Simulation summary

Task: estimate the DFT (r2SCAN) result for LuSc₂InGaN₅ in Imm2, #44.
Answer: energy of formation -1.2 eV/atom

Q: What does DFT (r2SCAN) give for CuSiAsTe in R3m, #160?
A: The density is 5.213 g/cm³, the mean distance to the nearest neighbour is 2.420 Å, the lattice constant a is 4.037 Å, the lattice constant c is 19.91 Å and the mean distance from the Te site to its 4 nearest neighbours is 2.494 Å.

Task: estimate the hybrid DFT (HSE06) result for LuCoSi in P4/nmm, #129.
Answer: calculated band gap 0.0 eV

Q: What does DFT (r2SCAN) give for Zn₈S₇Se in P3m1, #156?
A: The lowest optical phonon at the zone centre (negative if imaginary) is 31.86 cm⁻¹, the mean lattice thermal conductivity at 300 K is 18.28 W/(m K), the lattice thermal conductivity across the c axis at 300 K is 20.14 W/(m K), the lattice thermal conductivity along the c axis at 300 K is 14.57 W/(m K) and the mean lattice thermal conductivity at 300 K with a single isotope of each element is 19.31 W/(m K).

Task: estimate the DFT (PBEsol) result for Ni₂Ru₃ in R-3m, #166 (on the lattice of Ni2Cu3).
Answer: lowest optical phonon at the zone centre (negative if imaginary) 99.25 cm⁻¹

Task: estimate the hybrid DFT (HSE06) result for ScIn2Al in P4/mmm.
Answer: volume 21 Å³/atom

Q: What does hybrid DFT (HSE06) give for Sc3Tl2InTe6 in C2/m?
A: The shear modulus (Hill average) is 21.81 GPa, the Young's modulus (Hill average) is 54.24 GPa, the highest zone-centre vibration of the computed cell is 239.5 cm⁻¹, the energy of mixing from ScInTe2 and ScTlTe2 in the R-3m structure is 0.497 meV/atom, the Poisson's ratio (Hill average) is 0.244 and the longitudinal speed of sound in a polycrystal is 3.211 km/s.

Task: estimate the hybrid DFT (HSE06) result for B3 beryllium monosulfide (-0.75% biaxial strain in the (110) plane).
Answer: calculated smallest direct gap 6.853 eV

In experiments on LaGaO3 (orthorhombic perovskite, Pnma) at ambient pressure, the band gap is 4.4 eV.
Task: estimate the DFT (PBEsol) result for rhombohedral perovskite lanthanum gallium oxide (at 10 GPa).
Answer: calculated band gap 4.2 eV

Task: estimate the DFT (r2SCAN) result for Ta₂Co₃Cu in R-3m, #166 (+6.75% shear strain between [0001] and [1-100]) (remark: without LO-TO splitting).
Answer: top optical phonon 412 cm-1

Q: What does hybrid DFT (HSE06) give for Fr₂CuF₅ in P4/mmm, #123?
A: The elastic constant C44 is 13.27 GPa, the largest spin moment on one atom is 1.309 μB, the Poisson's ratio (Hill average) is 0.265, the longitudinal speed of sound in a polycrystal is 2.757 km/s, the transverse speed of sound in a polycrystal is 1.559 km/s and the elastic Debye temperature is 181.4 K.

In the lab, unstrained SrTiO3 (Pm-3m) shows a volume of 11.91 Å³/atom (diffraction).
Task: estimate the PET-MAD-S 1.6+D3(BJ) (machine-learned potential) result for SrTiO3 in P21/m (-3% uniaxial strain along [001]).
Answer: volume 16 Å³/atom